r²SCAN run on GaN finished: atomic volume = 11.4 Å^3/atom; vs experiment: volume = 11.52 Å³/atom (diffraction)
r²SCANh run on tetragonal Pb₂CsBr₅ finished: atomic volume = 35.3 Å^3/atom
LDA run on tetragonal InTlTe₂ (I4/mcm) finished: atomic volume = 30.2 Å^3/atom; vs experiment: volume = 32.38 Å³/atom (diffraction)
HSEsol run on Ti₃Na₂O₇ (P2₁/m) finished: atomic volume = 11.8 Å^3/atom; vs experiment: volume = 12.16 Å³/atom (diffraction)
B3LYP run on C40 CrSi₂ (P6₂22) finished: atomic volume = 11.8 Å^3/atom; vs experiment: volume = 12.02 Å³/atom (diffraction)
r²SCAN-L run on zincblende BeS finished: atomic volume = 14.4 Å^3/atom
PBE+D3 run on Ba₅B₃O₉F (Pnma) finished: atomic volume = 16.2 Å^3/atom; vs experiment: volume = 16.12 Å³/atom (293 K, diffraction)
rVV10 run on In₂Ba₂Se₅ (Pbca) finished: atomic volume = 31.9 Å^3/atom; vs experiment: volume = 30.57 Å³/atom (diffraction)
PET-OMATPES (a learned potential that was trained on r²SCAN), at its own relaxed structure and not DFT's run on Rh₂S₃ (Pbcn) finished: atomic volume = 15.7 Å^3/atom; vs experiment: volume = 15.54 Å³/atom (diffraction)
SCAN run on cotunnite-type SrH₂ finished: atomic volume = 14.5 Å^3/atom; vs experiment: volume = 14.93 Å³/atom (293 K, diffraction)
LDA run on diamond (C) finished: atomic volume = 5.5 Å^3/atom; vs experiment: volume = 5.67 Å³/atom (diffraction)
r²SCANh run on mullite-type PbAlO₄B finished: atomic volume = 11.5 Å^3/atom; vs experiment: volume = 11.33 Å³/atom (diffraction)
r²SCAN+D4 run on orthorhombic Sb₂Se₃ finished: atomic volume = 28.1 Å^3/atom; vs experiment: volume = 27.09 Å³/atom (diffraction)
r²SCAN+D3 run on Ru₃Ba₄O₁₀ (Cmce) finished: atomic volume = 14.6 Å^3/atom
LDA run on AuHf₂ (I4/mmm) finished: atomic volume = 19.3 Å^3/atom; vs experiment: volume = 20.19 Å³/atom (diffraction)
HSE06 run on cubic Laves phase Rh₂Gd finished: atomic volume = 17.6 Å^3/atom